Calculated properties

## yttrium cobalt boride YCo₃B₂ in P6/mmm, #191
r²SCAN, from the optical spectrum results
Drude plasma energy ħω_p: 3.02 eV

## CdSb₂O₆ in P-31m, #162
an optimally tuned hybrid with spin-orbit coupling results
theoretical band gap: 4.4 eV
experimental value: optical gap = 3.48 eV (at an unstated temperature, from a diffuse-reflectance Tauc plot, on a powder)

## Ac2Al2I in P-3m1
r²SCAN+rVV10 results
crystallographic density D_x: 5.97 g/cm^3
cohesion energy: 4.09 eV atom⁻¹

## KZn₄Sb₃O₁₂ in R3, #146
r²SCAN results
remark: without LO-TO splitting
highest Γ-point phonon frequency: 715 1/cm

## lithium manganese iron oxide LiMn₂FeO₆ in R3, #146
r²SCAN+U results
mean atomic volume: 9 Å³ per atom

## Pb₂BrCl₃ in R3m, #160
r²SCAN results
ε_∞ (r2SCAN): 4.49

## TlVO2F2 in Pbcm
r²SCAN results
crystallographic density D_x: 5.71 g/cm^3
energy relative to competing phases: 0 meV atom⁻¹
cohesion energy: 4.83 eV atom⁻¹

## Ba-Mg-Bi compound BaMgBi₂ in I4/mmm, #139
r²SCAN+rVV10 results
mean atomic volume: 34 Å³ per atom

## rubidium sodium bismuth chloride Rb₂NaBiCl₆ in Fm-3m, #225
r²SCAN+rVV10 results
net magnetization: 0.0 μB per atom

## Ti-Cr-Re compound TiCrRe₂ in Fm-3m, #225, wavelength: 633, thickness: 10
PBE results
chroma C*: 3
solar absorptance of a flat surface: 33 %
visible light transmission (VLT) at 10 nm film thickness: 14 %
spectral width of the hyperbolic region: 0.00 eV
reflectance difference between polarizations at 633 nm: 0 points
spectrally averaged (400–700 nm) volume-normalised absorption of a small nanosphere in water: 9.6 μm² per μm³

## technetium iron osmium germanide TcFeOsGe in F-43m, #216
r²SCAN results
formation enthalpy: 0.0 eV atom⁻¹

## TlSmS2 in R-3m
r²SCAN+rVV10 results
remark: 4f moments left out
net magnetization: 0.0 μB per atom

## K3Au2Hg in Cmcm
r²SCAN+rVV10 results
crystallographic density D_x: 6.00 g/cm^3
energy relative to competing phases: -4 meV atom⁻¹
cohesion energy: 2.13 eV atom⁻¹
DOS at E_F: 0.29 per eV per atom

## Sc-Zn-Ga compound ScZn₂Ga₃ in P-3m1, #164
r²SCAN results
spectral width of the hyperbolic region: 0.00 eV
chroma C*: 1
CIE L*: 89
a* (+ red, − green): 0.00
b* (yellowness/blueness): 1
lowest plasma energy E_p over electric-field directions: 4.01 eV

## Li₃Sn₃AsP₂ in P31m, #157
r²SCAN results
crystallographic density D_x: 4.05 g/cm^3
energy relative to competing phases: 50 meV atom⁻¹
cohesion energy: 3.05 eV atom⁻¹

## CaZn₂SiH₂ in P-3m1, #164
r²SCAN results
formation enthalpy: -0.3 eV atom⁻¹

## KAl(CN2)2 in I-42d
HSE06 results
theoretical lowest direct bandgap: 6.15 eV

## WMoSe₂S₂ in P-6m2, #187
HSE06 results
theoretical band gap: 1.3 eV
experimental value: WMoSe2S2 (alloy, P63/mmc): optical gap = 1.74 eV (nanostructure, UV-Vis absorbance)

## zinc gold oxide ZnAu₂O₄ in P2₁/c, #14
r²SCAN results
formation enthalpy: -0.6 eV atom⁻¹

## ZnGaSiAs₃ in Cm, #8
r²SCAN+rVV10 results
crystallographic density D_x: 4.95 g/cm^3
energy relative to competing phases: 19 meV atom⁻¹
cohesion energy: 3.43 eV atom⁻¹

## (H₃O)NO₃ in R3, #146
r²SCAN+D4 results
theoretical lowest direct bandgap: 4.44 eV

## Cs₂NaAsBr₆ in Fm-3m, #225
r²SCAN+rVV10 results
mean atomic volume: 33 Å³ per atom

## thorium arsenide ThAs in P6₃/mmc, #194
r²SCAN results
crystallographic density D_x: 9.06 g/cm^3
cohesion energy: 5.80 eV atom⁻¹
DOS at E_F: 0.547 per eV per atom

## orthorhombic CsCaI₃
r²SCAN+rVV10 results
net magnetization: 0.0 μB per atom